{"compound": "La3 O6 Sc1", "space_group": "R3̄", "system": "point defect V_{Sc} (q = 0) (site 2 of 2), 40-atom simulation cell, with respect to the elemental phases", "method": "r2SCAN+D3(BJ)-ATM", "E_f [eV]": 14.82}
{"compound": "Cd5 Se3 Te4 Zn2", "space_group": "P1", "system": "point defect Zn_{Te} (q = 0) (site 3 of 4), 28-atom simulation cell, with respect to the elemental phases", "method": "PBEsol", "E_f [eV]": 3.09}
{"compound": "In3Al3As4Sb2", "space_group": "P2", "system": "Zn substituting for In (next to 2 As and 2 Sb), 1 in 6", "method": "r2SCAN", "a-axis lattice constant [Å]": 5.963, "unit-cell edge length b [Å]": 5.955, "unit cell dimension c [Å]": 9.604, "avg. dopant–NN distance (4 neighbors) [Å]": 2.578, "relative change in volume per atom [%]": -2.002}
{"compound": "Bi1 Sb1 Sc2", "space_group": "P6₃/mmc", "system": "point defect Cd_{Sc}, on 1 of 16 sublattice sites", "method": "r2SCAN+SOC", "electronic density of states near the Fermi level (within about 0.4 eV) [states/eV per atom]": 0.242}
{"compound": "beta-GaS", "space_group": "P6₃/mmc", "system": "point defect Na_{Ga}, on 1 of 16 sublattice sites", "method": "r2SCAN+D3(BJ)", "a-axis lattice constant [Å]": 3.616, "unit cell dimension c [Å]": 15.30, "avg. dopant–NN distance (4 neighbors) [Å]": 2.759, "relative change in volume per atom [%]": 0.716}
{"compound": "Au1 Pd2 Si4", "space_group": "R3̄m", "system": "point defect Pd_{Si} (q = 0) (6-fold site), cell size N_atoms = 28", "method": "AM05", "electronic density of states near the Fermi level (within about 0.4 eV) [states/eV per atom]": 0.353}
{"compound": "O9 Pb3 Ti1 Zr2", "space_group": "P3m1", "system": "point defect Liᵢ (q = 0), cell size N_atoms = 30", "method": "PBEsol", "remark": "doubtful", "total magnetization of the cell [Bohr magnetons]": 0.409, "largest on-site spin moment [Bohr magnetons]": 0.168}
{"compound": "Bi1 Mg4 Sn3 Sr2", "space_group": "P4̄m2", "system": "point defect V_{Mg} (q = 0) (site 2 of 3), cell size N_atoms = 30", "method": "PBEsol", "remark": "doubtful", "electronic density of states near the Fermi level (within about 0.4 eV) [states/eV per atom]": 0.286}
{"compound": "Ag3 Si1 Te4", "space_group": "I4̄2m", "method": "r2SCAN+D3(BJ)-ATM", "formation enthalpy [eV per atom]": -0.06}
{"compound": "Zr3SiO8", "space_group": "I-42m", "system": "neutral Zr vacancy (4-fold site), 24-atom cell", "method": "r2SCAN", "mean radial displacement of the defect's first coordination shell (positive outward) [Å]": -0.032, "largest displacement of a host atom [Å]": 0.317}
{"compound": "B2 RuAl", "space_group": "Pm-3m", "system": "Cd substituting for Ru, 1 in 16", "method": "optB86b-vdW", "electronic density of states near the Fermi level (within about 0.4 eV) [states/eV per atom]": 0.693}
{"compound": "Mo1 Te8 Ti1 W2", "space_group": "P3m1", "method": "OFR2", "electronic density of states near the Fermi level (within about 0.4 eV) [states/eV per atom]": 0.262}
{"compound": "Ru2 Ta1", "space_group": "Fd3̄m", "method": "OFR2", "remark": "doubtful: it includes the strain energy of another functional's geometry", "formation enthalpy [eV per atom]": -0.03}
{"compound": "(110)-oriented Hf1 N4 Ti2 Zr1 surface", "space_group": "P4mm", "system": "8.8 Å thick film", "method": "r2SCAN", "average nearest-neighbour interatomic distance [Å]": 2.076, "film thickness measured between the outermost atomic centers [Å]": 6.839, "shortest nearest-neighbor distance [Å]": 1.942}
{"compound": "Mo1 O8 Si1 Y2", "space_group": "C2", "system": "point defect Moᵢ (q = 0), cell size N_atoms = 24", "method": "DD-RSH-CAM", "remark": "doubtful: the moment doesn't fit the electron count, so bands are partly filled on this k-mesh", "theoretical widest gap in the density of states around EF [eV]": 1.090, "theoretical electronic gap between occupied and empty levels [eV]": 0.000, "total magnetization of the cell [Bohr magnetons]": 1, "largest on-site spin moment [Bohr magnetons]": 1.539}
{"compound": "(100)-oriented Co1 Ni1 Pd1 surface", "space_group": "C2/m", "system": "10.6 Å thick film", "method": "r2SCAN+rVV10", "magnetization M [μB per atom]": 1.03}
{"compound": "rhombohedral LaGaO3", "space_group": "R-3c", "system": "Be substituting for Ga, 1 in 6", "method": "evGW0@r2SCAN", "theoretical widest gap in the density of states around EF [eV]": 3.660, "theoretical electronic gap between occupied and empty levels [eV]": 1.915, "expt.": "undoped LaGaO3 (orthorhombic perovskite, Pnma): band gap 4.4 eV"}
{"compound": "(112̄0)-oriented Lu1 Na1 Se2 surface", "space_group": "R3̄m", "system": "6.0 Å thick film", "method": "PBEsol", "electron affinity (EA) [eV]": 3.06}
{"compound": "S3 Sc2", "space_group": "P3̄m1", "system": "isolated sheet, 1 ML", "method": "evGW0@r2SCAN", "theoretical minimum direct band gap [eV]": 4.939, "expt.": "bulk S3 Sc2 (Fddd): band gap 2.53 eV (powder, diffuse reflection spectroscopy)"}
{"compound": "(100)-oriented Ga3 La1 Pt1 surface", "space_group": "I4mm", "system": "4.3 Å thick film", "method": "r2SCAN", "E_surf [J/m^2]": 1.22}
{"compound": "Ga2 La1 Zn5", "space_group": "Immm", "method": "r2SCAN", "a-axis lattice constant [Å]": 4.101, "unit-cell edge length b [Å]": 7.105, "unit cell dimension c [Å]": 9.787}
{"compound": "Ca1 Rb2 Se4 Th1", "space_group": "P2/m", "system": "point defect Thᵢ (q = 0), 32-atom simulation cell, with respect to the elemental phases", "method": "r2SCAN", "E_f [eV]": 3.36}
{"compound": "(100)-oriented Se4 Sn1 Tl2 Zn1 surface", "space_group": "I4̄2m", "system": "4.0 Å thick film", "method": "HSE06", "theoretical band gap [eV]": 1.60}
{"compound": "(101̄0)-oriented Cu2 In3 Y3 surface", "space_group": "P6̄2m", "system": "19.4 Å thick film", "method": "PBEsol", "WF [eV]": 3.45}